Simulation summary

DFT-PBEsol predicts that MoW6 [C2/m] (under an applied pressure of 6 GPa) has a density of states within about 0.2 eV of the Fermi level of 0.485 states/eV per atom.

rVV10 gives C12H4N2Se2 [P-1] (remark: without LO-TO splitting) a top optical phonon of 3187 cm⁻¹.

TPSS predicts that C20H16 [P-1] (at 4.5 GPa) has a calculated band gap of 2.77 eV.

PET-OMAD-S (machine-learned potential) gives delafossite PtCoO2 ([0001] axis strained uniaxially by +1.5%) a volume of 10.1 Å³ per atom.

MACE-MPA-0 (machine-learned potential) gives L12 VPd3 a shear modulus (Hill average) of 93.00 GPa, a Young's modulus (Hill average) of 237.5 GPa, an elastic constant C11 of 261.8 GPa, an elastic constant C12 of 135.0 GPa, an elastic constant C44 of 120.3 GPa and a Poisson's ratio (Hill average) of 0.277. As measured, VPd3 (I4/mmm) has a shear modulus of 75.5 GPa (ultrasonic sound velocities at 10 MHz).

DFT-PBEsol gives B6As5Sb [Pm] (-1% biaxial strain in the (100) plane) a hole mass (harmonic mean over directions) of 0.237 m_e, an energy relative to the unstrained cell of 3.071 meV/atom and a mean in-plane stress, positive in tension of -3.434 GPa.

WC predicts that VCrPt6 [P4/mmm] (remark: doubtful: it includes the strain energy of another functional's geometry) has an energy of formation of -0.38 eV per atom.

GW (G0W0@HSE06) predicts that Rb2PtC6N6 [P-31m] (at the lattice parameters of K2PtC6N6) has a calculated band gap of 9.79 eV.

r²SCANh predicts that AgAlSiTe2Se2 [P1] has a calculated band gap of 2.40 eV.

MACE-MPA-0 (machine-learned potential) predicts that Nb3TiSi2Sn2 [P-6m2] has a volume of 18.9 Å³ per atom.

DFT-PBEsol gives LiAgCrO4 [I-4] an elastic constant C33 of 64.67 GPa, an elastic constant C44 of 15.82 GPa, a Poisson's ratio (Hill average) of 0.379, a longitudinal speed of sound in a polycrystal of 3.969 km/s, a transverse speed of sound in a polycrystal of 1.751 km/s and an elastic Debye temperature of 242.5 K.

DFT (LDA) predicts that a two-dimensional crystal of ScGeBiTe4 has a hole mass (harmonic mean over directions) of 0.420 m_e.

DFT-r2SCAN gives MnRu3 [Pmmn] (-1.2% biaxial strain in the (001) plane) a density of states within about 0.2 eV of the Fermi level of 0.873 states/eV per atom, an energy relative to the unstrained cell of 7.875 meV/atom and a mean in-plane stress, positive in tension of -8.318 GPa.

vdW-DF2 gives LiAlO2 [R3m] an energy of formation of -2.91 eV per atom. Experiment gives LiAlO2 (γ, P41212) a formation enthalpy of -1188.7 kJ/mol (298.15 K, solution calorimetry).

TASK gives AgCo4 [I4/m] a density of states within about 0.2 eV of the Fermi level of 0.770 states/eV per atom, a spin polarisation near the Fermi level of -71.49 % and a largest spin moment on one atom of 1.919 μB.

vdW-DF2 gives MgVO3 [Cmcm] (+2.4% (100) biaxial strain, out-of-plane dimension fixed) a net moment of 0.20 μB per atom.